Compound	Symmetry	Case	measured	Method	Remark	Result
Bi1 Br1 Se1	No. 156	-	Bi1 Br1 Se1 (Pnma): optical gap 1.54 eV (light polarised E perpendicular to c)	r2SCAN+D3(BJ)	-	theoretical E_g 1.59 eV
Pd2 Y3	No. 148	Zr(Y) center (10-fold site), 1 in every 18 substituted	-	optB88-vdW	-	DOS within ~0.4 eV of E_F 1.037 states/eV per atom
NbOCl2Br	C2	Te substituting for Br, 1 in 6	-	r2SCAN+D3(BJ)	-	total magnetic moment per cell 1 μB; max. atomic spin moment m_s 0.547 μB
Co2 Fe1 Mn2 Ni7	No. 99	-	-	r2SCAN meta-GGA	-	DOS within ~0.4 eV of E_F 0.687 states/eV per atom; spin polarization near E_F -46.81 %; max. atomic spin moment m_s 3.619 μB
Cl1 Cs1 H1 Rb1	No. 160	neutral Cs(i) center, 28-atom supercell, referenced to the pure elements	-	DFT (PBEsol)	-	E_form 2.05 eV
Cs2 I4 In1 Rb1	No. 10	neutral V(In) center, 32-atom supercell, referenced to the pure elements	-	r2SCAN meta-GGA	-	E_form 1.32 eV
RbPd2F5	Imma	neutral Rb vacancy, 32-atom cell	-	r2SCAN meta-GGA	-	DOS within ~0.4 eV of E_F 0.500 states/eV per atom
Al1 La1 Mg1 Ni1	No. 36	-	-	r2SCAN meta-GGA	-	E_f -0.41 eV per atom
Ca1 Cl2 Cs2 I2	No. 139	-	-	r2SCAN+D3(BJ)-ATM	-	theoretical widest gap in the density of states around E_F 4.930 eV; theoretical energy separation between the highest filled and lowest empty states 4.930 eV
Ga1 Hf2 Zn2	No. 127	Hg(Ga) center, 1 in every 6 substituted	-	r2SCAN meta-GGA	-	DOS within ~0.4 eV of E_F 0.404 states/eV per atom
As1 Bi2 Te1 Y4	No. 10	-	-	r2SCAN meta-GGA	-	DOS within ~0.4 eV of E_F 0.299 states/eV per atom
MgAgSn	I4/mmm	-	-	DFT (PBEsol)	-	theoretical E_g 0.00 eV
Ir3CuZn4	I4/mmm	(100) surface, 10.5 Å film	-	DFT (PBEsol)	-	DOS within ~0.2 eV of E_F 0.452 states/eV per atom
ordered Cd0.25Zn0.75O	No. 31	S(O) center (site 1 of 3), 1 in every 16 substituted	Cd0.25Zn0.75O (alloy, P63mc): band gap 2.46 eV (film, near-band-edge luminescence)	HSE06 hybrid DFT	-	theoretical widest gap in the density of states around E_F 2.018 eV; theoretical energy separation between the highest filled and lowest empty states 2.018 eV
Ca2N2I	C2/c	-	-	r2SCAN meta-GGA	-	a-axis length 15.00 Å; b-axis lattice constant 4.092 Å; lattice parameter c 6.687 Å; density ρ 3.883 g/cm^3; nearest-neighbor distance averaged over all atoms 2.075 Å; conventional unit-cell parameter β 101.5 °
Ni1 Pt3 Si4	No. 6	-	-	r2SCAN meta-GGA	-	E_f -0.64 eV per atom
ordered Mg2.5Zn0.5Ag2	No. 123	-	-	r2SCAN meta-GGA	-	DOS within ~0.2 eV of E_F 0.239 states/eV per atom
ordered Mn2Co3Si0.5Ge0.5	No. 38	-	-	vdW-DF2	doubtful: it includes the strain energy of another functional's geometry	E_f -0.05 eV per atom
Hf1 Ni2 Si3 Ti2	No. 6	neutral V(Ni) center (3-fold site), 32-atom supercell, referenced to the pure elements	-	HSE06 hybrid DFT	doubtful: it includes the strain energy of another functional's geometry	E_form 1.01 eV
Al5 Ni4 Ti1	No. 123	(110) face, film 4.0 angstroms in thickness	-	MEAM (force field)	-	E_surf 1.58 J/m2
Au1 Ca1 Sr2	No. 62	-	-	r2SCAN meta-GGA	-	a-axis length 8.015 Å; b-axis lattice constant 10.62 Å; lattice parameter c 7.231 Å; density ρ 4.450 g/cm^3; nearest-neighbor distance averaged over all atoms 3.109 Å; smallest interatomic separation 2.969 Å
Mo1 S6 Sn1 W1	-	neutral V(S) center (next to 1 Mo and 2 Sn) in a sheet, 27-atom supercell, referenced to the pure elements	-	DFT (PBEsol)	doubtful	E_form 1.18 eV
Hf2 Ir1 O8 Ti1	No. 35	-	-	DFT (PBEsol)	doubtful	V/N 11.5 Å^3/atom
Cu3 Se3 Y1	No. 148	Mg(Cu) center, 1 in every 12 substituted	-	DFT-LDA	doubtful	total magnetic moment per cell 0.000 μB; max. atomic spin moment m_s 0.000 μB